DFT results

With r2SCAN+D3(BJ), we obtain for CuO$_3$Se (P-1) (at 2 GPa) (remark: not the ground state) an a of 3.696 Å, a unit-cell parameter b of 5.405 Å, a c-axis lattice parameter of 6.838 Å, a theoretical density of 4.923 g/cc, a mean nearest-neighbour distance of 1.755 Å and a minimum distance from O to its nearest neighbors of 1.677 Å.
With DFT (r2SCAN), we obtain for AsZr$_2$ (I4/mmm) an a of 3.943 Å, a c-axis lattice parameter of 15.22 Å, a theoretical density of 7.223 g/cc, a mean nearest-neighbour distance of 2.784 Å, a minimum distance from As to its nearest neighbors of 2.782 Å and a maximum first-shell As–neighbour separation r$_{max}$ of 2.880 Å.
With DFT (r2SCAN), we obtain for Cs3KAu2AsP (Pm) an a of 6.478 Å, a unit-cell parameter b of 6.628 Å, a c-axis lattice parameter of 6.840 Å, a theoretical density of 5.619 g/cc, a mean nearest-neighbour distance of 3.017 Å and a conventional unit cell angle β of 109.4 deg.
Calculations on CGeSi$_6$Sn$_4$ (C2) (+1.2% (001) biaxial strain) with DFT (r2SCAN) yield an a of 5.718 Å, a unit-cell parameter b of 17.28 Å, a c-axis lattice parameter of 5.592 Å, a theoretical density of 4.375 g/cc, a mean nearest-neighbour distance of 2.314 Å and a minimum distance from Sn to its nearest neighbors of 2.292 Å.
With r2SCAN+rVV10, we obtain for TiWS2Te2 (P3m1) an a of 3.437 Å, a c-axis lattice parameter of 13.19 Å, a theoretical density of 6.780 g/cc and a mean nearest-neighbour distance of 2.530 Å.
Calculations on Mo$_2$V$_5$ (I4/mmm) with DFT (r2SCAN) yield an a of 3.037 Å, a c-axis lattice parameter of 21.04 Å, a theoretical density of 7.646 g/cc, a mean nearest-neighbour distance of 2.613 Å, a minimum distance from Mo to its nearest neighbors of 2.625 Å and a maximum first-shell Mo–neighbour separation r$_{max}$ of 2.643 Å.
With hybrid DFT (HSE06), we obtain for Cs$_3$CuF$_6$ (P-1) (at 4 GPa) an a of 6.336 Å, a unit-cell parameter b of 6.359 Å, a c-axis lattice parameter of 6.459 Å, a theoretical density of 5.050 g/cc, a mean nearest-neighbour distance of 2.180 Å and a minimum distance from Cs to its nearest neighbors of 2.731 Å.
Calculations on Pt$_2$SrZn$_2$Zr (P-3m1) with DFT (r2SCAN) yield an a of 4.387 Å, a c-axis lattice parameter of 7.455 Å, a theoretical density of 9.351 g/cc and a mean nearest-neighbour distance of 2.734 Å.
Calculations on Bi$_2$GeSe$_4$ (R-3m) (at 0.5 GPa) with r2SCAN+rVV10 yield an a of 4.081 Å, a c-axis lattice parameter of 38.85 Å, a theoretical density of 7.171 g/cc, a mean nearest-neighbour distance of 2.831 Å, a minimum distance from Se to its nearest neighbors of 2.821 Å and a maximum first-shell Se–neighbour separation r$_{max}$ of 3.072 Å.
With DFT (r2SCAN), we obtain for Pb$_4$SnTe$_5$ (R-3m) (-3% (0001) biaxial strain) an a of 4.459 Å, a c-axis lattice parameter of 58.05 Å, a theoretical density of 7.902 g/cc, a mean nearest-neighbour distance of 3.211 Å, a minimum distance from Te to its nearest neighbors of 3.164 Å and a maximum first-shell Te–neighbour separation r$_{max}$ of 3.242 Å.
With DFT (r2SCAN), we obtain for Al$_3$AsNP (P3m1) an a of 3.662 Å, a c-axis lattice parameter of 9.076 Å, a theoretical density of 3.165 g/cc, a mean nearest-neighbour distance of 2.147 Å, a minimum distance from P to its nearest neighbors of 2.295 Å and a maximum first-shell P–neighbour separation r$_{max}$ of 2.344 Å.
With DFT (r2SCAN), we obtain for Ge$_2$Hf$_6$Ni (P-62m) (-0.5% [0001] uniaxial strain) an a of 7.490 Å, a c-axis lattice parameter of 3.502 Å, a theoretical density of 12.44 g/cc, a mean nearest-neighbour distance of 2.731 Å, a minimum distance from Hf to its nearest neighbors of 2.564 Å and a maximum first-shell Hf–neighbour separation r$_{max}$ of 3.502 Å.
Calculations on Ga2O3 (Pbcn) (+0.5% biaxial strain in the (010) plane) with hybrid DFT (HSE06) yield an a of 7.386 Å, a unit-cell parameter b of 4.973 Å, a c-axis lattice parameter of 5.131 Å, a theoretical density of 6.606 g/cc, a mean nearest-neighbour distance of 1.936 Å and a minimum distance from Ga to its nearest neighbors of 1.935 Å. Experiment gives unstrained Ga2O3 (α, R-3c) a density of 6.4 g/cm³.
Calculations on V2O5 (P-1) (at 12 GPa) with DFT (r2SCAN) yield an a of 3.856 Å, a unit-cell parameter b of 6.005 Å, a c-axis lattice parameter of 7.002 Å, a theoretical density of 3.894 g/cc, a mean nearest-neighbour distance of 1.678 Å and a minimum distance from O to its nearest neighbors of 1.583 Å. Experimentally, V2O5 (orthorhombic, Pmmn) at ambient pressure has a density of 3.35 g/cm³.
With DFT (r2SCAN), we obtain for GePRu$_2$Sr (I4mm) an a of 4.168 Å, a c-axis lattice parameter of 10.61 Å, a theoretical density of 7.085 g/cc and a mean nearest-neighbour distance of 2.534 Å.
Calculations on ordered Ti$_{0.5}$Hf$_{0.5}$S$_{0.5}$Se$_{1.5}$ (P3m1) (at 1 GPa) with r2SCAN+rVV10 yield an a of 3.607 Å, a c-axis lattice parameter of 11.90 Å, a theoretical density of 6.134 g/cc, a mean nearest-neighbour distance of 2.562 Å, a minimum distance from Se to its nearest neighbors of 2.560 Å and a maximum first-shell Se–neighbour separation r$_{max}$ of 2.648 Å.
With r2SCAN+D3(BJ), we obtain for Hf$_2$Te$_6$Ti (P-3m1) an a of 3.909 Å, a c-axis lattice parameter of 20.03 Å, a theoretical density of 7.332 g/cc, a mean nearest-neighbour distance of 2.842 Å, a minimum distance from Te to its nearest neighbors of 2.789 Å and a maximum first-shell Te–neighbour separation r$_{max}$ of 2.869 Å.
With DFT (r2SCAN), we obtain for Cl$_2$CsI (R-3m) an a of 6.350 Å, a c-axis lattice parameter of 12.46 Å, a theoretical density of 3.785 g/cc, a mean nearest-neighbour distance of 2.838 Å, a mean nearest-neighbour distance of Cl of 2.560 Å and a mean nearest-neighbour distance of I of 2.560 Å. Measurements on Cl2CsI (R-3m) find a = 6.326, c = 12.212 Å (diffraction) and a density of 3.86 g/cm³.
Calculations on CGaNb$_2$ (R3m) with DFT (r2SCAN) yield an a of 3.115 Å, a c-axis lattice parameter of 20.57 Å, a theoretical density of 7.709 g/cc and a mean nearest-neighbour distance of 2.343 Å. As measured, CGaNb2 (P63/mmc) has a density of 7.73 g/cm³ (theoretical density from lattice parameters).
With DFT-PBEsol, we obtain for CaCrMnP$_2$ (I-4m2) an a of 3.824 Å, a c-axis lattice parameter of 10.06 Å, a theoretical density of 4.718 g/cc and a mean nearest-neighbour distance of 2.419 Å.
With hybrid DFT (HSE06), we obtain for NiAs-type BaO an a of 3.782 Å, a c-axis lattice parameter of 6.595 Å, a theoretical density of 6.234 g/cc, a mean nearest-neighbour distance of 2.736 Å, a minimum distance from O to its nearest neighbors of 2.736 Å and a maximum first-shell O–neighbour separation r$_{max}$ of 2.736 Å. Experiment gives BaO (cubic, Fm-3m) a density of 5.992 g/cm³ (single crystal, 298 K).
Calculations on ScGa2Al2N5 (R3m) (+1% biaxial strain in the (0001) plane) with hybrid DFT (HSE06) yield an a of 3.221 Å, a c-axis lattice parameter of 39.19 Å, a theoretical density of 4.362 g/cc, a mean nearest-neighbour distance of 1.936 Å, a minimum distance from N to its nearest neighbors of 1.886 Å and a maximum first-shell N–neighbour separation r$_{max}$ of 2.123 Å.
With DFT (r2SCAN), we obtain for FH$_3$K$_2$Mg (Immm) (at 4.5 GPa) an a of 3.805 Å, a unit-cell parameter b of 3.954 Å, a c-axis lattice parameter of 12.81 Å, a theoretical density of 2.146 g/cc, a mean nearest-neighbour distance of 2.119 Å and a minimum distance from F to its nearest neighbors of 1.977 Å.
With r2SCAN+D3(BJ), we obtain for Hf$_3$S$_2$Se$_3$Te (Cm) an a of 18.93 Å, a unit-cell parameter b of 3.650 Å, a c-axis lattice parameter of 6.920 Å, a theoretical density of 7.041 g/cc, a mean nearest-neighbour distance of 2.623 Å and a conventional unit cell angle β of 108.0 deg.